Simulation summary

Within HSE, SrPtAs<sub>2</sub>O<sub>8</sub> in C2/m, No. 12 (in the BaPtAs<sub>2</sub>O<sub>8</sub> lattice) is found to have a theoretical band gap of 3.10 eV.

Ba<sub>2</sub>PdGe in R3m, No. 160 was studied in optB86b-vdW, where its volume equals 37.4 Å³/atom.

PdPt<sub>2</sub>Bi<sub>2</sub> in R-3m, No. 166 ((0001)-plane biaxial strain: +2%, cell clamped out of plane) was studied in HSE, where its lowest optical phonon at the zone centre (negative if imaginary) equals 62.85 cm⁻¹.

Within PET-OMat-S (machine-learned potential), Mg<sub>2</sub>SnSe<sub>4</sub> in I-42m, No. 121 (remark: without LO-TO splitting) is found to have a highest zone-center phonon frequency of 263 cm-1.

KHf<sub>2</sub>N<sub>3</sub> in P-3m1, No. 164 was studied in DFT-LDA, where its theoretical band gap equals 1.60 eV.

TaPb<sub>2</sub>CGe<sub>2</sub> in I-4m2, No. 119 was studied in r²SCAN, where its lowest optical phonon at the zone centre (negative if imaginary) equals -45.55 cm⁻¹.

Within r²SCAN, ordered Sc<sub>0.4</sub>In<sub>0.2</sub>Al<sub>0.4</sub>N in C2/m, No. 12 (-1% isotropic strain within the (001) plane) is found to have an energy relative to the unstrained cell of 2.873 meV/atom and a mean in-plane stress, positive in tension of -4.520 GPa.

LaNbO<sub>4</sub> in Cmc2<sub>1</sub>, No. 36 was studied in GGA-PBEsol, where its volume equals 13.4 Å³/atom. Measurements on LaNbO4 (C2/c) find a volume of 13.95 Å³/atom (diffraction).

InS in R-3m, No. 166 (-2% isotropic strain within the (0001) plane) was studied in PBEsol on HSE06 bands with spin–orbit coupling, where its electron mobility at 300 K (mean over directions) equals 555.3 cm²/(V s), its electron mobility at 300 K (in the strained plane, on average) equals 491.5 cm²/(V s), its electron mobility at 300 K (normal to the strained plane) equals 683.1 cm²/(V s), its hole mobility at 300 K (mean over directions) equals 53.79 cm²/(V s), its hole mobility at 300 K (in the strained plane, on average) equals 12.82 cm²/(V s) and its hole mobility at 300 K (normal to the strained plane) equals 135.7 cm²/(V s). Measurements on unstrained InS (orthorhombic, Pnnm) find an electron mobility of 50 cm²/(V s).

Within GGA-PBEsol, Ti<sub>3</sub>TaN in Pm-3m, No. 221 (in the Hf<sub>3</sub>TaN lattice) is found to have a theoretical band gap of 0.00 eV.

Within GGA-PBEsol, Cu2HgSiSTe2Se in Cm (+1.2% shear strain between [001] and [010]) (remark: without LO-TO splitting) is found to have a highest zone-center phonon frequency of 440 cm-1.

Within r²SCAN, SnSi<sub>2</sub> in I4<sub>1</sub>/amd, No. 141 (-1.5% isotropic strain within the (001) plane) (remark: without LO-TO splitting) is found to have a highest zone-center phonon frequency of 453 cm-1.

MgLaNi2P2 in P-3m1 was studied in vdW-DF-C09, where its volume equals 15.6 Å³/atom.

ZrAgGa<sub>2</sub> in P4/mmm, No. 123 was studied in PET-OMAD-S (machine-learned potential), where its bulk modulus equals 106 GPa.

Within DFT-LDA, ZnGeN2 in P63/mmc (remark: doubtful: the cell is unstable against strain in DFT) is found to have an elastic constant C11 of 116.0 GPa, an elastic constant C12 of 55.89 GPa, an elastic constant C13 of 85.54 GPa, an elastic constant C33 of 387.7 GPa and an elastic constant C44 of -19.34 GPa.

Within GGA-PBEsol, FrRuCl<sub>4</sub>F<sub>2</sub> in P-1, No. 2 (remark: not the ground state; doubtful: the cell and its end members may not have kept one structure) is found to have an energy of mixing from FrRuF6 and FrRuCl6 in the R-3 structure of 17.64 meV/atom.

Within r²SCAN+SOC, ZrRu<sub>2</sub>Zn in P4/mmm, No. 123 is found to have a volume of 15.2 Å³/atom.

MgAgPdAu in Pmmm, No. 47 was studied in PET-OMAD-S (machine-learned potential), where its shear modulus (Hill average) equals 54.35 GPa, its Young's modulus (Hill average) equals 141.9 GPa, its Poisson's ratio (Hill average) equals 0.305, its longitudinal speed of sound in a polycrystal equals 4.141 km/s, its transverse speed of sound in a polycrystal equals 2.192 km/s and its elastic Debye temperature equals 289.6 K.

Within DD-r²SCANH, BaCuBSe<sub>3</sub> in C2/m, No. 12 (under 6 GPa) is found to have a theoretical band gap of 1.53 eV.

Within HSE, Ta2AlC MAX phase in P63/mmc is found to have a volume of 14.2 Å³/atom.

ZrNiAl in P6<sub>3</sub>/mmc, No. 194 was studied in rev-vdW-DF2, where its volume equals 15.8 Å³/atom.

Within HSE, Au<sub>4</sub>PdSn<sub>3</sub> in Pmm2, No. 25 is found to have a theoretical band gap of 0.00 eV.

Within PBEsol+SOC, MoNi<sub>4</sub> in R-3m, No. 166 is found to have a net magnetic moment of 0.33 μB/atom.

Fr5CuO2Po in P4/mmm (+1.5% uniaxial strain along [110]) was studied in GGA-PBEsol (remark: without LO-TO splitting), where its highest zone-center phonon frequency equals 599 cm-1.

Within GGA-PBEsol, LaScCuSi<sub>2</sub> in I-4m2, No. 119 (remark: without LO-TO splitting) is found to have a highest zone-center phonon frequency of 386 cm-1.

CsRbAu2 in P4/mmm was studied in r²SCAN (remark: without LO-TO splitting), where its highest zone-center phonon frequency equals 87 cm-1.

Within RPA@r²SCAN, HfWTi<sub>2</sub>C<sub>4</sub> in R3m, No. 160 is found to have a formation energy of -0.72 eV/atom.

VAgAl<sub>2</sub> in P4/mmm, No. 123 was studied in AM05, where its volume equals 14.9 Å³/atom.

chalcopyrite MgSiAs<sub>2</sub> (+0.8% isotropic strain within the (100) plane) was studied in r²SCAN, where its energy relative to the unstrained cell equals 0.894 meV/atom and its mean in-plane stress, positive in tension equals 0.774 GPa.

Cd6S5Te in Cm was studied in GW (G0W0@PBE), where its theoretical smallest direct gap equals 1.077 eV.

Within GGA-PBEsol, CsGeO<sub>6</sub>I in P312, No. 149 is found to have a lowest optical phonon at the zone centre (negative if imaginary) of 53.49 cm⁻¹, a mean electronic relative permittivity of 3.165 and a long-wavelength refractive index (mean over directions) of 1.779.

Within HSE06+D3(BJ), ordered CdBr<sub>0.25</sub>Cl<sub>1.75</sub> in Pm, No. 6 is found to have a bulk modulus of 24 GPa.